Calculated properties

monoclinic ZnBaS2 (#15)
functional: hybrid DFT (HSE06)
calculated Eg: 3.4 eV

CsAl2SbTe2 (P-4m2)
functional: hybrid DFT (HSE06)
calculated Eg: 1.7 eV

tetragonal BeAg2GeO4 (#82)
functional: hybrid DFT (HSE06)
calculated Eg: 2.2 eV

orthorhombic Ti2LiN3 (#70)
functional: DFT (r2SCAN)
calculated Eg: 0.1 eV

monoclinic Ta3La3N8 (#14)
functional: hybrid DFT (HSE06)
calculated Eg: 0.5 eV

orthorhombic NbTaO5 (#62)
functional: DFT (r2SCAN)
calculated Eg: 3.3 eV

orthorhombic ZnSrO2 (#62)
functional: r2SCANh
calculated Eg: 3.7 eV
observed: ZnSrO2 (Pnma): band gap = 3.95 eV (nanostructure, optical absorption edge)

monoclinic SnMg2SiN4 (#7)
functional: hybrid DFT (HSE06)
calculated Eg: 3.7 eV

Tl4Zr2Si3O12 (R-3c)
functional: hybrid DFT (HSE06)
calculated Eg: 3.2 eV

orthorhombic RhLaO3
functional: DFT (r2SCAN)
calculated Eg: 0.8 eV
observed: band gap = 1.35 eV

Zn5SbO7F (Cm)
functional: hybrid DFT (HSE06)
calculated Eg: 3.1 eV

orthorhombic Cd2Li3SbO6 (#70)
functional: DD-r2SCANH with spin-orbit coupling
calculated Eg: 4.1 eV

hexagonal Mg4PoSe3 (#187)
functional: r2SCAN+rVV10
calculated Eg: 0.9 eV

monoclinic GaFeLa2O6 (#14)
functional: hybrid DFT (HSE06)
calculated Eg: 3.7 eV

SiSe (C2/m)
functional: vdW-DF-cx
calculated Eg: 0.6 eV

tetragonal TlS (I4/mcm)
functional: hybrid DFT (HSE06)
calculated Eg: 1.1 eV
observed: band gap = 0.9 eV

orthorhombic ordered W0.5Mo0.5Pt2 (#47)
functional: DFT (r2SCAN)
calculated Eg: 0.0 eV

trigonal CaH2 (#164)
functional: HSE06+D3
calculated Eg: 2.2 eV

tetragonal Cs2N3Br (#139)
functional: hybrid DFT (HSE06)
calculated Eg: 5.3 eV

orthorhombic CuBiS2 (#62)
functional: hybrid DFT (HSE06)
calculated Eg: 1.3 eV
observed: band gap = 1.65 eV

Na8SnO6 (R-3)
functional: DFT (r2SCAN)
calculated Eg: 2.6 eV

monoclinic RbSiF5 (#5)
functional: hybrid DFT (HSE06)
calculated Eg: 7.8 eV

orthorhombic Hg2GeO4 (#70)
functional: hybrid DFT (HSE06)
calculated Eg: 2.5 eV

monoclinic Mo2KO4 (#15)
functional: hybrid DFT (HSE06)
calculated Eg: 0.9 eV